Computed values

- CdMgTe2 [P3m1, No. 156]: revPBE volume 36.8 Å³ per atom
- altaite (lead monotelluride), under 6 GPa: SevenNet-l3i5 (machine-learned potential) volume 31.5 Å³ per atom; vs observed: PbTe (Fm-3m) at ambient pressure: volume = 33.90 Å³/atom (diffraction)
- TiPt2CoSi4 [Pm], -0.75% uniaxial strain along [010]: DFT-PBE volume 14.6 Å³ per atom
- Cs2PbSe3 [C2/m, No. 12], under 6 GPa: WC volume 30.6 Å³ per atom
- tin antimonide [Pmna, No. 53], biaxially strained by -3% in the (001) plane: SevenNet-l3i5 (machine-learned potential) volume 28.0 Å³ per atom; vs observed: unstrained SnSb (Fm-3m): volume = 28.79 Å³/atom (diffraction)
- Fe3Co [R-3m, No. 166]: DFT (LDA) volume 10.5 Å³ per atom
- Co2Ni3Si10 [C2/m]: PET-OMat-S (machine-learned potential) volume 13.0 Å³ per atom
- Cd2STe [P3m1], +1.5% biaxial strain in the (0001) plane: PBE+D4 volume 30.2 Å³ per atom